r2SCAN+rVV10 gives Na3Np2PuSe6 (C2/m) a hole mass (along b) of 1.1 m_e, a hole mass (along a) of 1.2 m_e and a hole mass (normal to the ab plane) of 34 m_e.

hybrid DFT (HSE06) gives Ca6Sn2NCl (Fm-3m) a calculated least direct gap of 0.50 eV, a calculated band gap with spin-orbit coupling of 0.37 eV and a calculated least direct gap with spin-orbit coupling of 0.37 eV.

DFT (r2SCAN) predicts that RbAgRhF6 (P312) has a net moment of 0.11 μB per atom.

DFT (r2SCAN) gives Er2Cu2In (P4/mbm) an electrons per atom (filled shells, In 5p) of 2.5 and a band centre from the Fermi level (filled shells, In 5p) of -2.25 eV.

r2SCAN+U gives SrCaTiNbO6 (F-43m) a site moments (Ti) of 0.10 μB and a site moments (Nb) of 0.06 μB.

DFT (r2SCAN) gives LaYPd2Ga2 (P-3m1) a reflectance (450 nm) of 36 %, a reflectance (550 nm) of 45 %, a reflectance (633 nm) of 55 % and a reflectance (650 nm) of 58 %.

DFT (r2SCAN) predicts that Sr3Ni2As3 (Cmcm) has a mean interband ε2 from 800 to 2500 nm of 12.

DFT (r2SCAN) gives Sr3Au4Sn7 (C2/m) an elastic constant (C46) of 1.6 GPa.

DFT (r2SCAN) gives Mg3Zr2TiN6 (C2/m) an elastic constant (C44) of 118 GPa, an elastic constant (C55) of 169 GPa, an elastic constant (C66) of 169 GPa, an elastic constant (C15) of -8.6 GPa, an elastic constant (C25) of 19.4 GPa and an elastic constant (C35) of 39.3 GPa.

r2SCAN+U predicts that Li4MnGeO6 (C2) has an electron density of states mass of 6.8 m_e, an effective density of conduction states at 300 K of 4.4e+20 per cm³, a distance to the next conduction band of its spin of 0.06 eV, a hole mass of 3.5 m_e, a hole density of states mass of 3.7 m_e and an effective density of valence states at 300 K of 1.8e+20 per cm³.

r2SCAN+U gives Sr3Mn2ZrO9 (P-3m1) a quadrupole coupling size (Zr) of 6.36 MHz and a highest NQR line (Zr) of 1.91 MHz.

DFT (r2SCAN) predicts that Sc6Se2S3 (C2/m) has an interband ε2 (0.5 eV) of 78, an interband ε2 (0.75 eV) of 46, an interband ε2 (1 eV) of 28, an interband ε2 (1.25 eV) of 18, an interband ε2 (1.5 eV) of 19 and an interband ε2 (2 eV) of 12.

DFT (r2SCAN) gives Sr8InGa2 (Imm2) a site moments (Ga) of -0.13 μB.

hybrid DFT (HSE06) gives RbNa2(CO3)2 (C2/m) a sizes of the largest moments within atomic spheres (O) of 0.11 μB.

r2SCAN+rVV10 predicts that BaZn2Bi2 (Pnma) has an electrons per atom (filled shells, Ba 5p) of 6.0, a band centre from the Fermi level (filled shells, Ba 5p) of -14.39 eV, an electrons per atom (filled shells, Zn 3d) of 10, a band centre from the Fermi level (filled shells, Zn 3d) of -7.78 eV, an electrons per atom (filled shells, Bi 6s) of 1.9 and a band centre from the Fermi level (filled shells, Bi 6s) of -11.24 eV.

DFT (r2SCAN) gives CsTl2ZnF5 (I4/mcm) a field gradient Vzz (Cs) of -2.46 ×10²¹ V/m², a field gradient's asymmetry (Cs) of 0.00, a quadrupole coupling size (Cs) of 0.204 MHz, a highest NQR line (Cs) of 0.044 MHz, a field gradient Vzz (Tl) of -8.12 ×10²¹ V/m² and a field gradient's asymmetry (Tl) of 0.55.

r2SCAN+rVV10 gives BaGeSe2 (C2/c) a calculated band gap of 1.77 eV.

DFT (r2SCAN) predicts that LaFeGa2 (Cmcm) has an energy of formation of -0.37 eV per atom.

DFT (r2SCAN) gives SrRuIrAs2 (I-4m2) an elastic constant (C11) of 202 GPa, an elastic constant (C12) of 79.1 GPa, an elastic constant (C13) of 56.7 GPa, an elastic constant (C33) of 102 GPa, an elastic constant (C44) of 15.1 GPa and an elastic constant (C66) of 94.9 GPa.

hybrid DFT (HSE06) predicts that BaNb2O6 (barium metaniobate) (Pbam) has a calculated band gap of 4.08 eV. Experiment gives BaNb2O6 (C2221) a band gap of 3.84 eV (powder, diffuse reflectance).

DFT (r2SCAN) gives Cu4InGa (C2/m) a nearest neighbours (Cu–Ga) of 2.42 Å, a nearest neighbours (Cu–Cu) of 2.48 Å and a nearest neighbours (Cu–In) of 2.63 Å.

r2SCAN shifted to the HSE06 gap gives ThFeH6 (R-3m) a refractive index at 589 nm (across c) of 2.73 and a refractive index at 589 nm (along c) of 2.79.

r2SCAN+rVV10 gives CrGeSe3 (P2_1/m) a bulk over shear modulus of 1.75, a longitudinal sound speed of 3.57 km/s, a transverse sound speed of 2.03 km/s, a mean sound speed of 2.26 km/s, a Debye temperature of 241 K and a minimum lattice thermal conductivity of 0.55 W/(m K).

r2SCAN+U predicts that BaFe2Nb4O14 (P-1) has a shear modulus of 23.5 GPa, a Young's modulus of 59.8 GPa, a Poisson ratio of 0.27, a density of 3.95 g/cm³, a hydrostatic bulk modulus of 34.7 GPa and a universal anisotropy index of 1.9.

DFT (r2SCAN) predicts that La2ScSn (P4/mmm) has a states at Fermi level with spin-orbit coupling of 1.21 per eV per atom.

DFT (r2SCAN) gives Cs4CaPu3O12 (Im-3m) a calculated band gap with spin-orbit coupling of 0.11 eV.

hybrid DFT (HSE06) predicts that Cs3Rb2(O2)4 (C2/m) has a calculated gap of one spin of 4.75 eV.

r2SCAN+rVV10 gives Ag2PtI6 (P-31m) a calculated least direct gap of 0.68 eV and a calculated band gap with spin-orbit coupling of 0.53 eV.

r2SCAN+U+rVV10 gives Mg3MnCl8 (R-3m) a shear modulus of 13.6 GPa, a Young's modulus of 34.3 GPa, a Poisson ratio of 0.26, a density of 2.55 g/cm³, a hydrostatic bulk modulus of 20.2 GPa and a universal anisotropy index of 3.6.

DFT (r2SCAN) gives Hf2Cr3Si4 (P2_1/c) a mean Bader basin volume (Hf) of 13.5 Å³, a mean Bader basin volume (Cr) of 11.2 Å³ and a mean Bader basin volume (Si) of 16.8 Å³.

r2SCAN+rVV10 gives Tl2AsF5 (Cmcm) a hole mass (along a) of 1.7 m_e, a hole mass (along c) of 2.2 m_e and a hole mass (along b) of 6.0 m_e.

r2SCAN+U predicts that SrCa7Mn6Fe2O24 (Amm2) has a net moment of 0.35 μB per atom.